Computed values

K2NiF4-type strontium orthostannate (#139), pressurized to 1.5 GPa by LAK -> cell volume per atom 14.9 Å³ per atom
MnAs2O6 (#162), parallel (FM) spin order by AM05+U -> total magnetic moment per atom 0.56 Bohr magnetons per atom
PdSiP2 (#46) by MACE-MPA-0 (machine-learned potential) -> lowest ω_opt(Γ) (< 0 if imaginary) -50.00 cm⁻¹
chalcopyrite zinc silicon arsenide (#122), uniaxial ε_[001] = +3.6%, ε_⊥ = 0 by mBJ -> theoretical smallest valence-to-conduction band gap at the same k-point 1.795 eV; vs measured: unstrained ZnSiAs2 (chalcopyrite, I-42d): smallest direct gap = 2.13 eV (300 K, A transition, pseudodirect material)
FeIrO4 (I41md) by HSE06 -> total magnetic moment per atom 0.00 Bohr magnetons per atom
HfTi7O16 (#1) by GW (G0W0 from r2SCAN) -> theoretical smallest valence-to-conduction band gap at the same k-point 3.884 eV
BiSb3S3 (#166), -1% isotropic strain within the (0001) plane by HSE06+D3(BJ) -> density of states within about 0.4 eV of the Fermi energy 0.070 states/eV per atom
MgAl2GeO6 (#148) by PBEsol -> electron effective mass 0.41 m_0
Pt2TeSe (#123) by PBEsol -> cell volume per atom 19.4 Å³ per atom
Sc2Ti6N (#225), -3% axial strain in the [001] direction by PBEsol -> density of states within about 0.2 eV of the Fermi energy 1.300 states/eV per atom, strain energy per atom 3.189 meV atom⁻¹, uniaxial normal stress (compression negative) -1.893 GPa
La2Ir3CuGa4 (#115), -2% isotropic strain within the (110) plane by HSEsol -> cell volume per atom 18.4 Å³ per atom
strontium hexafluorosilicate (SrSiF6) (#148) by PBEsol -> formation energy from the elements -3.54 eV/atom
Zr2STe3 (#164) by PET-OMAD-S (machine-learned potential) (remark: doubtful: it includes the strain energy of another functional's geometry) -> formation energy from the elements -1.05 eV/atom
cadmium orthosilicate (Cd2SiO4) (#139) by r2SCAN -> Hill-averaged shear modulus G_H 82.19 GPa, polycrystalline Young's modulus (Hill) 217.3 GPa, elastic modulus C11 296.0 GPa, elastic modulus C12 149.5 GPa, elastic modulus C13 164.2 GPa
Mo2GaC MAX phase (#194), -0.8% axial strain in the [0001] direction by LDA+SOC -> theoretical band gap 0.00 eV; vs measured: unstrained Mo2GaC (MAX phase, P63/mmc): band gap = 0 eV (a metal, no gap)
Sn3C6Si5 (#160) by OFR2 -> density of states within about 0.4 eV of the Fermi energy 0.162 states/eV per atom
C16H11IO (#1) by LDA -> m_h* (harmonic average over directions) 2.292 m_0
AgAu3Ge (#15), same cell size and shape as AgAu3Sn by LDA -> theoretical band gap 0.00 eV
Mg2Mn2S3Te (#8), parallel (FM) spin order by HSE06 -> total magnetic moment per atom 1.25 Bohr magnetons per atom
MgZrIrRh (P-42m) by MS-PBEl -> density of states within about 0.4 eV of the Fermi energy 0.317 states/eV per atom
BaSrF2 (#166) by LDA (remark: without LO-TO splitting) -> highest Γ-point phonon frequency 318 cm⁻¹
HfFe4Zr (#216), +1% axial strain in the [001] direction by r2SCAN+rVV10 -> theoretical band gap 0.00 eV
C20H16Br2 (#2), +0.8% isotropic strain within the (001) plane by rVV10 -> cell volume per atom 10.4 Å³ per atom; vs measured: unstrained C20H16Br2 (P-1): volume = 10.60 Å³/atom (133 K, diffraction)
CdHgZn2Te4 (#6), +1.2% isotropic strain within the (001) plane by r2SCANh -> theoretical smallest valence-to-conduction band gap at the same k-point 1.198 eV
LaInGeN2O2 (#156) by PBEsol (remark: doubtful: the cell is unstable against strain in DFT) -> elastic modulus C11 120.3 GPa, elastic modulus C12 102.0 GPa, elastic modulus C13 83.67 GPa, elastic modulus C33 213.5 GPa, elastic modulus C44 -13.48 GPa
wurtzite aluminum arsenide, uniaxial ε_[0001] = +2%, ε_⊥ = 0 by rSCAN -> electron effective mass 0.30 m_0; vs measured: unstrained AlAs (zincblende, F-43m): electron mass = 0.35 m_e (300 K)
MnCuCoAl (#216) by PBEsol -> lowest ω_opt(Γ) (< 0 if imaginary) 178.2 cm⁻¹
KLaSn2O6 (#121), -1% isotropic strain within the (001) plane by r2SCAN -> cell volume per atom 13.1 Å³ per atom
Rh3Co5 (#25) by r2SCAN (remark: doubtful: it includes the strain energy of another functional's geometry) -> formation energy from the elements 0.02 eV/atom
Sc2GeTe4 (#12) by PBEsol -> theoretical band gap 0.15 eV
BAl2P2As (#156) by PET-MAD-S 1.6 (machine-learned potential) -> lowest ω_opt(Γ) (< 0 if imaginary) 62.65 cm⁻¹
Nb5CoZn4 (#123) by PBEsol -> elastic modulus C13 140.5 GPa, elastic modulus C33 216.3 GPa, elastic modulus C44 124.9 GPa, maximum spin magnetic moment on a single atom 0.292 μ_B, polycrystalline Poisson's ratio ν (Hill average) 0.320, longitudinal sound velocity v_l (polycrystalline) 5.467 km/s